{"formula": "SbAl3As4", "sg": "P-43m, cubic", "xc": "GFN1-xTB (tight binding)", "volume [Å³ per atom]": 23.7}
{"formula": "marcasite-type RuAs2", "sg": "Pnnm, orthorhombic", "xc": "PET-OMAD-S (machine-learned potential)", "volume [Å³ per atom]": 16.6, "measured": "volume 16.61 Å³/atom (diffraction)"}